| Crystal | Space group | System | Functional | Theoretical E$_g$ [eV] | measured |
|---|---|---|---|---|---|
| Nb$_2$LiNaO$_4$ | No. 164 | m/n superlattice, m = 1, n = 1 | HSE | 2.4 | - |
| GeSiC$_2$ | No. 115 | pressure: 2.5 GPa | r2SCAN0 | 3.2 | - |
| Au3Si | I4/mcm | on the lattice of Ir3Si | HSE | 0.0 | - |
| PdSe$_2$I$_6$ | No. 2 | pressure: 4 GPa | DD-r2SCANH | 0.8 | - |
| MoLi$_3$O$_3$F$_3$ | No. 146 | - | PBE0-1/3 | 7.2 | - |
| VPd2 | Immm | -2.4% uniaxial strain along [001] | GGA-PBEsol | 0.0 | - |
| Cu3Si2 | R-3m | +3.38% shear strain between [0001] and [1-100] | HSE | 0.0 | - |
| ZnCdSeTe | No. 156 | - | B3LYP | 1.2 | - |
| CdCuAgGeS$_4$ | No. 82 | - | mBJ | 1.2 | - |
| Ni$_2$LaMgP$_2$ | No. 164 | (11-20) in-plane biaxial strain of -1.5% | HSE | 0.0 | - |
| Ag$_2$SiSe$_3$ | No. 15 | using the Ag$_2$SiS$_3$ cell parameters | GGA-PBEsol | 0.0 | - |
| Al$_4$In$_3$P$_6$As | No. 160 | - | HLE16 | 2.0 | - |
| Ti$_3$CN$_2$ | No. 71 | - | HSE12s | 0.0 | - |
| Ga3AlAs4 | P-4m2 | - | DD-r2SCANH+SOC | 1.7 | Ga0.75Al0.25As (alloy, F-43m): band gap = 1.81 eV (film, 300 K, direct, reflectivity) |
| In3P2As | C222 | - | HSE | 1.0 | - |
| Mg2ZnCdPt2O8 | Imm2 | - | HSE | 2.7 | - |
| Nb$_2$Mg$_2$S$_7$ | No. 12 | - | HISS+SOC | 1.8 | - |
| GaAgHf$_2$ | No. 225 | - | LDA | 0.0 | - |
| In2Al2N3Sb | Pm | +3% biaxial strain in the (100) plane | HSE | 0.0 | - |
| ScLuB$_2$O$_6$ | No. 148 | - | LDA | 4.5 | - |
| KSmSe2 | R-3m | at 1.5 GPa | HSE | 0.0 | - |
| hexagonal BaBr2 | P-62m | +3% uniaxial strain along [1-100], other dimensions held | LDA | 3.5 | - |
| GaInFeMn | No. 47 | (010) in-plane biaxial strain of -1% | optB88-vdW | 0.0 | - |
| Mo4W3Al | Pmmm | on the lattice of Ta4W3Al | r2SCAN+SOC | 0.0 | - |
| IrTa$_2$ | No. 140 | - | HSE | 0.0 | - |
| neodymia (Nd$_2$O$_3$) | No. 12 | - | GGA-PBEsol | 0.4 | Nd2O3 (P-3m1): band gap = 4.7 eV |
| CoZr$_5$ | No. 123 | applied [100]–[001] shear of +4.5% | HSEsol | 0.0 | - |
| SnAu$_4$Sb | No. 123 | - | LDA | 0.0 | - |
| In$_2$Zr$_3$Lu | No. 164 | using the HfZr$_3$In$_2$ cell parameters | HSEsol | 0.0 | - |
| hafnium disulphide (HfS$_2$) | No. 166 | - | r2SCAN+D3(BJ) | 1.3 | HfS2 (P-3m1): band gap = 2.06 eV (20 K, transmittance and thermoreflectance) |
| Rh$_3$W | No. 194 | - | optB86b-vdW | 0.0 | - |
| AlNiCo$_2$Ti$_2$ | No. 10 | - | HSE | 0.0 | - |